## Nd6ScMg22 intermetallic (R3m, rhombohedral)
a learned potential, on a structure that the potential relaxed and DFT didn't results
MLIP-relaxed volume (no DFT relaxation): 25.53 Å^3/atom
MLIP formation energy (MLIP-relaxed structure, no DFT relaxation): -0.040 eV/atom
MLP-predicted formation energy with respect to competing phases for a structure relaxed by the MLP only, without DFT: 54 meV atom⁻¹

## NNb2Se2 (R-3m, rhombohedral)
a learned potential, on a structure that the potential relaxed and DFT didn't results
MLIP-relaxed volume (no DFT relaxation): 16.45 Å^3/atom
MLIP formation energy (MLIP-relaxed structure, no DFT relaxation): -1.046 eV/atom
MLP-predicted formation energy with respect to competing phases for a structure relaxed by the MLP only, without DFT: 50 meV atom⁻¹

## CaYMg7Sn (P4/mmm)
a learned potential, on a structure that the potential relaxed and DFT didn't results
MLIP-relaxed volume (no DFT relaxation): 24.99 Å^3/atom
MLIP formation energy (MLIP-relaxed structure, no DFT relaxation): -0.121 eV/atom
MLP-predicted formation energy with respect to competing phases for a structure relaxed by the MLP only, without DFT: 119 meV atom⁻¹

## KSe4Ta25Te6 (P4, tetragonal)
a learned potential, on a structure that the potential relaxed and DFT didn't results
MLIP-relaxed volume (no DFT relaxation): 22.17 Å^3/atom
MLIP formation energy (MLIP-relaxed structure, no DFT relaxation): -0.329 eV/atom
MLP-predicted formation energy with respect to competing phases for a structure relaxed by the MLP only, without DFT: 36 meV atom⁻¹

## niobium subcarbide (I41/amd, tetragonal)
a learned potential, on a structure that the potential relaxed and DFT didn't results
MLIP-relaxed volume (no DFT relaxation): 14.14 Å^3/atom
MLIP formation energy (MLIP-relaxed structure, no DFT relaxation): -0.480 eV/atom
MLP-predicted formation energy with respect to competing phases for a structure relaxed by the MLP only, without DFT: 130 meV atom⁻¹
experimental value: Nb2C (phase not stated): formation enthalpy -186.3 kJ/mol, or -0.6436 eV/atom (298 K)

## Be2ZrTe4 (R-3m)
a learned potential, on a structure that the potential relaxed and DFT didn't results
MLIP-relaxed volume (no DFT relaxation): 25.49 Å^3/atom
MLIP formation energy (MLIP-relaxed structure, no DFT relaxation): -0.620 eV/atom
MLP-predicted formation energy with respect to competing phases for a structure relaxed by the MLP only, without DFT: 129 meV atom⁻¹

## Mg3Al4O9 (magnesium aluminum oxide) (C2/m, monoclinic)
a learned potential, on a structure that the potential relaxed and DFT didn't results
MLIP-relaxed volume (no DFT relaxation): 8.58 Å^3/atom
MLIP formation energy (MLIP-relaxed structure, no DFT relaxation): -3.298 eV/atom
MLP-predicted formation energy with respect to competing phases for a structure relaxed by the MLP only, without DFT: 92 meV atom⁻¹

## GeHf2Te2 (R-3m, rhombohedral)
a learned potential, on a structure that the potential relaxed and DFT didn't results
MLIP-relaxed volume (no DFT relaxation): 25.18 Å^3/atom
MLIP formation energy (MLIP-relaxed structure, no DFT relaxation): -0.872 eV/atom
MLP-predicted formation energy with respect to competing phases for a structure relaxed by the MLP only, without DFT: 31 meV atom⁻¹

## Mg4Zr5 (P63/mmc)
a learned potential, on a structure that the potential relaxed and DFT didn't results
MLIP-relaxed volume (no DFT relaxation): 22.36 Å^3/atom
MLIP formation energy (MLIP-relaxed structure, no DFT relaxation): 0.051 eV/atom
MLP-predicted formation energy with respect to competing phases for a structure relaxed by the MLP only, without DFT: 57 meV atom⁻¹

## V2Hg2C (vanadium mercury carbide) (P-3m1, trigonal)
a learned potential, on a structure that the potential relaxed and DFT didn't results
MLIP-relaxed volume (no DFT relaxation): 14.48 Å^3/atom
MLIP formation energy (MLIP-relaxed structure, no DFT relaxation): -0.311 eV/atom
MLP-predicted formation energy with respect to competing phases for a structure relaxed by the MLP only, without DFT: -12 meV atom⁻¹

## CsLiCu2Se4 (cesium lithium copper selenide) (I-42m, tetragonal)
a learned potential, on a structure that the potential relaxed and DFT didn't results
MLIP-relaxed volume (no DFT relaxation): 25.83 Å^3/atom
MLIP formation energy (MLIP-relaxed structure, no DFT relaxation): -0.617 eV/atom
MLP-predicted formation energy with respect to competing phases for a structure relaxed by the MLP only, without DFT: 91 meV atom⁻¹

## Cu4SeTe5 (Pmmn, orthorhombic)
a learned potential, on a structure that the potential relaxed and DFT didn't results
MLIP-relaxed volume (no DFT relaxation): 23.44 Å^3/atom
MLIP formation energy (MLIP-relaxed structure, no DFT relaxation): -0.026 eV/atom
MLP-predicted formation energy with respect to competing phases for a structure relaxed by the MLP only, without DFT: 80 meV atom⁻¹

## Ag2I2Te3 (R-3m, rhombohedral)
a learned potential, on a structure that the potential relaxed and DFT didn't results
MLIP-relaxed volume (no DFT relaxation): 33.98 Å^3/atom
MLIP formation energy (MLIP-relaxed structure, no DFT relaxation): -0.058 eV/atom
MLP-predicted formation energy with respect to competing phases for a structure relaxed by the MLP only, without DFT: 117 meV atom⁻¹

## Sc2Hf2O7 (scandium hafnium oxide) (C2/m, monoclinic)
a learned potential, on a structure that the potential relaxed and DFT didn't results
MLIP-relaxed volume (no DFT relaxation): 11.39 Å^3/atom
MLIP formation energy (MLIP-relaxed structure, no DFT relaxation): -3.859 eV/atom
MLP-predicted formation energy with respect to competing phases for a structure relaxed by the MLP only, without DFT: 77 meV atom⁻¹

## Al3Ti6N5 (aluminum titanium nitride) (R-3m, rhombohedral)
a learned potential, on a structure that the potential relaxed and DFT didn't results
MLIP-relaxed volume (no DFT relaxation): 11.26 Å^3/atom
MLIP formation energy (MLIP-relaxed structure, no DFT relaxation): -1.338 eV/atom
MLP-predicted formation energy with respect to competing phases for a structure relaxed by the MLP only, without DFT: 100 meV atom⁻¹

## OsC3O3F2 (P31)
a learned potential, on a structure that the potential relaxed and DFT didn't results
MLIP-relaxed volume (no DFT relaxation): 18.58 Å^3/atom
MLIP formation energy (MLIP-relaxed structure, no DFT relaxation): -1.171 eV/atom
MLP-predicted formation energy with respect to competing phases for a structure relaxed by the MLP only, without DFT: 123 meV atom⁻¹

## Au6BaGe5SbSc5 (Cm, monoclinic)
a learned potential, on a structure that the potential relaxed and DFT didn't results
MLIP-relaxed volume (no DFT relaxation): 19.94 Å^3/atom
MLIP formation energy (MLIP-relaxed structure, no DFT relaxation): -0.663 eV/atom
MLP-predicted formation energy with respect to competing phases for a structure relaxed by the MLP only, without DFT: 134 meV atom⁻¹

## strontium peroxide (Pa-3, cubic)
a learned potential, on a structure that the potential relaxed and DFT didn't results
MLIP-relaxed volume (no DFT relaxation): 15.76 Å^3/atom
MLIP formation energy (MLIP-relaxed structure, no DFT relaxation): -2.107 eV/atom
MLP-predicted formation energy with respect to competing phases for a structure relaxed by the MLP only, without DFT: 108 meV atom⁻¹
experimental value: SrO2 (I4/mmm): volume 13.76 Å³/atom (diffraction), formation enthalpy -153.6 kcal/mol (298 K)

## SrSc2Hf2N5 (strontium scandium hafnium nitride) (P21/m, monoclinic)
a learned potential, on a structure that the potential relaxed and DFT didn't results
MLIP-relaxed volume (no DFT relaxation): 12.41 Å^3/atom
MLIP formation energy (MLIP-relaxed structure, no DFT relaxation): -1.801 eV/atom
MLP-predicted formation energy with respect to competing phases for a structure relaxed by the MLP only, without DFT: 82 meV atom⁻¹

## Ba4BiCaSi2 (I4/mcm, tetragonal)
a learned potential, on a structure that the potential relaxed and DFT didn't results
MLIP-relaxed volume (no DFT relaxation): 36.68 Å^3/atom
MLIP formation energy (MLIP-relaxed structure, no DFT relaxation): -0.647 eV/atom
MLP-predicted formation energy with respect to competing phases for a structure relaxed by the MLP only, without DFT: 36 meV atom⁻¹

## VCoB8 (vanadium cobalt boride) (P21212, orthorhombic)
a learned potential, on a structure that the potential relaxed and DFT didn't results
MLIP-relaxed volume (no DFT relaxation): 7.44 Å^3/atom
MLIP formation energy (MLIP-relaxed structure, no DFT relaxation): -0.165 eV/atom
MLP-predicted formation energy with respect to competing phases for a structure relaxed by the MLP only, without DFT: 128 meV atom⁻¹

## BeSi4O9 (C2)
a learned potential, on a structure that the potential relaxed and DFT didn't results
MLIP-relaxed volume (no DFT relaxation): 11.62 Å^3/atom
MLIP formation energy (MLIP-relaxed structure, no DFT relaxation): -3.163 eV/atom
MLP-predicted formation energy with respect to competing phases for a structure relaxed by the MLP only, without DFT: 24 meV atom⁻¹

## Zr5Cd4 intermetallic (Im-3m, cubic)
a learned potential, on a structure that the potential relaxed and DFT didn't results
MLIP-relaxed volume (no DFT relaxation): 21.59 Å^3/atom
MLIP formation energy (MLIP-relaxed structure, no DFT relaxation): 0.010 eV/atom
MLP-predicted formation energy with respect to competing phases for a structure relaxed by the MLP only, without DFT: 158 meV atom⁻¹

## LiBa4Ta3N8 (P21/c)
a learned potential, on a structure that the potential relaxed and DFT didn't results
MLIP-relaxed volume (no DFT relaxation): 17.77 Å^3/atom
MLIP formation energy (MLIP-relaxed structure, no DFT relaxation): -1.128 eV/atom
MLP-predicted formation energy with respect to competing phases for a structure relaxed by the MLP only, without DFT: 64 meV atom⁻¹

## Er3Zn4Si4 (erbium zinc silicide) (P-6m2, hexagonal)
a learned potential, on a structure that the potential relaxed and DFT didn't results
MLIP-relaxed volume (no DFT relaxation): 18.74 Å^3/atom
MLIP formation energy (MLIP-relaxed structure, no DFT relaxation): -0.448 eV/atom
MLP-predicted formation energy with respect to competing phases for a structure relaxed by the MLP only, without DFT: 65 meV atom⁻¹

## Ba2Nd2Tl2H (I-4)
a learned potential, on a structure that the potential relaxed and DFT didn't results
MLIP-relaxed volume (no DFT relaxation): 31.67 Å^3/atom
MLIP formation energy (MLIP-relaxed structure, no DFT relaxation): -0.428 eV/atom
MLP-predicted formation energy with respect to competing phases for a structure relaxed by the MLP only, without DFT: 73 meV atom⁻¹

## Re5Ru4Zn6 intermetallic (P-3c1, trigonal)
a learned potential, on a structure that the potential relaxed and DFT didn't results
MLIP-relaxed volume (no DFT relaxation): 14.28 Å^3/atom
MLIP formation energy (MLIP-relaxed structure, no DFT relaxation): -0.002 eV/atom
MLP-predicted formation energy with respect to competing phases for a structure relaxed by the MLP only, without DFT: 108 meV atom⁻¹

## hafnium oxysulfide (P4/nmm, tetragonal)
a learned potential, on a structure that the potential relaxed and DFT didn't results
MLIP-relaxed volume (no DFT relaxation): 13.30 Å^3/atom
MLIP formation energy (MLIP-relaxed structure, no DFT relaxation): -2.856 eV/atom
MLP-predicted formation energy with respect to competing phases for a structure relaxed by the MLP only, without DFT: 18 meV atom⁻¹

## Na2MgCl4 (sodium magnesium chloride) (Imma, orthorhombic)
a learned potential, on a structure that the potential relaxed and DFT didn't results
MLIP-relaxed volume (no DFT relaxation): 24.08 Å^3/atom
MLIP formation energy (MLIP-relaxed structure, no DFT relaxation): -2.142 eV/atom
MLP-predicted formation energy with respect to competing phases for a structure relaxed by the MLP only, without DFT: 31 meV atom⁻¹

## Sc3N5 (scandium nitride) (P4/mmm, tetragonal)
a learned potential, on a structure that the potential relaxed and DFT didn't results
MLIP-relaxed volume (no DFT relaxation): 12.90 Å^3/atom
MLIP formation energy (MLIP-relaxed structure, no DFT relaxation): -1.402 eV/atom
MLP-predicted formation energy with respect to competing phases for a structure relaxed by the MLP only, without DFT: 203 meV atom⁻¹

## Mg2ZrTi2N5 (magnesium zirconium titanium nitride) (R-3m, rhombohedral)
a learned potential, on a structure that the potential relaxed and DFT didn't results
MLIP-relaxed volume (no DFT relaxation): 10.30 Å^3/atom
MLIP formation energy (MLIP-relaxed structure, no DFT relaxation): -1.508 eV/atom
MLP-predicted formation energy with respect to competing phases for a structure relaxed by the MLP only, without DFT: 46 meV atom⁻¹

## Ti4Pt2AlN2 (P63/mmc)
a learned potential, on a structure that the potential relaxed and DFT didn't results
MLIP-relaxed volume (no DFT relaxation): 12.95 Å^3/atom
MLIP formation energy (MLIP-relaxed structure, no DFT relaxation): -1.151 eV/atom
MLP-predicted formation energy with respect to competing phases for a structure relaxed by the MLP only, without DFT: 182 meV atom⁻¹